Co6Ge5Al in Cmmm by PBEsol (remark: without LO-TO splitting) -> top zone-centre optical mode 316 cm⁻¹
TaMo6Cr in Cm by PBEsol -> V/N 15.1 Å^3/atom
CuPN2 in I-42d, +0.8% biaxial strain in the (100) plane by r2SCAN -> calculated E_gap 2.17 eV
MnCo2Sn in Fm-3m, uniaxial [110] strain of +2% by PET-OMat-S (machine-learned potential) -> V/N 13.5 Å^3/atom [measured: unstrained MnCo2Sn (Fm-3m): volume = 13.57 Å³/atom (diffraction)]
SnPbGe2 in Pmc21 by PBEsol -> V/N 29.8 Å^3/atom
W3VS2Se4Te2 in P3m1 by LDA (remark: doubtful: the smearing may have much effect on the result) -> net magnetization 0.00 μB per atom
Ni2SiSe4 in Fd-3m by TPSS -> average DOS within approximately ±0.4 eV of the Fermi level 0.632 states/eV per atom
NbW4Co5 in P4/mmm by HSE06 (remark: doubtful: the cells may be in different spin or electronic states, so their differences needn't come from the stated change) -> formation energy from the elements 0.70 eV atom⁻¹
Al3Ga4P6As in R3m by PBEsol -> electron effective mass m* 0.37 mₑ
MnAg3 in Pm-3m, lattice parameters set to MnPt3 values by r2SCAN -> single-crystal elastic constant C12 181.9 GPa, single-crystal elastic constant C44 87.85 GPa, maximum spin magnetic moment on a single atom 4.199 μ_B, νH 0.385
MgHfPd2 in Fm-3m by SCAN -> formation energy from the elements -0.81 eV atom⁻¹
BePb5S4Te2 in P3m1 by PBEsol -> orientationally averaged effective hole mass (harmonic average) 1.161 mₑ
A-type Tb2O3 by OFR2 -> average DOS within approximately ±0.2 eV of the Fermi level 2.048 states/eV per atom, spin polarization around the Fermi energy -100 %, maximum spin magnetic moment on a single atom 5.735 μ_B
Sn3GeSi2 in C2221 by HSEsol (remark: doubtful: it includes the strain energy of another functional's geometry) -> ΔE relative to the I-4m2 configuration -0.464 meV/atom
Hg3BeSTe3 in R3m by PBEsol (remark: without LO-TO splitting) -> top zone-centre optical mode 460 cm⁻¹
Cu3Au-type PtCu3 by PET-MAD-S 1.6 (machine-learned potential) -> V/N 12.5 Å^3/atom
MgAl2SiO6 in R3 by HSE06 -> formation energy from the elements -3.01 eV atom⁻¹
CaAuAs in P4/nmm by RPA@r²SCAN -> formation energy from the elements -0.74 eV atom⁻¹
ordered Cs0.5Rb0.5HgSb0.5P0.5 in P-3m1 by PET-OMat-S (machine-learned potential) -> G_VRH 13.25 GPa, Young's modulus (Voigt–Reuss–Hill average) 33.14 GPa, single-crystal elastic constant C11 58.68 GPa, single-crystal elastic constant C12 24.62 GPa, single-crystal elastic constant C13 5.80 GPa, single-crystal elastic constant C33 29.20 GPa
La2PtGa10 in I4/mmm by PBEsol -> formation energy from the elements -0.59 eV atom⁻¹
TiMn2Ga5 in I4/mmm by r2SCAN -> V/N 14.6 Å^3/atom
SnPb4S3Se2 in I4/mmm by HSE06 -> calculated smallest direct gap 0.492 eV
TaVAl6 in Cmmm by PET-OMAD-S (machine-learned potential) -> bulk modulus B 126 GPa
Sn6GeSi5 in P3m1, -1.5% biaxial strain in the (11-20) plane by r2SCAN -> V/N 26.8 Å^3/atom